Calculated properties

LDA predicts that ScVSn2 (Pmn21) (remark: doubtful: it includes the strain energy of another functional's geometry) has an enthalpy of formation of -0.1 eV per atom. vdW-DF-cx gives ferroelectric LN (remark: doubtful: it includes the strain energy of another functional's geometry) an enthalpy of formation of -2.8 eV per atom. Experimentally, it has a formation enthalpy of -1342 kJ/mol (rhombohedral, powder, 298 K, oxide melt solution calorimetry with thermochemical cycle). LDA gives an atomically thin sheet of Hf4Se4Te3S (P3m1) (1L nanosheet) (remark: doubtful: it includes the strain energy of another functional's geometry) an enthalpy of formation of -1.1 eV per atom. PBE gives ordered Li2S0.5Se0.5 (R-3m) an enthalpy of formation of -1.3 eV per atom. MS2 gives Bi2Se2IBr (Pmn21) (remark: doubtful: it relaxed to a cell whose proportions differ from the given one's by over 8%) an enthalpy of formation of -0.5 eV per atom. LDA predicts that Y2Sc4AlGaN8 (Cmmm) (remark: doubtful: it includes the strain energy of another functional's geometry) has an enthalpy of formation of -1.8 eV per atom. PBE+D3(BJ) predicts that In2Ga2S2TeSe (P31m) has an enthalpy of formation of -0.5 eV per atom. PBE gives Sc8AlInN10 (P-1) an enthalpy of formation of -1.6 eV per atom.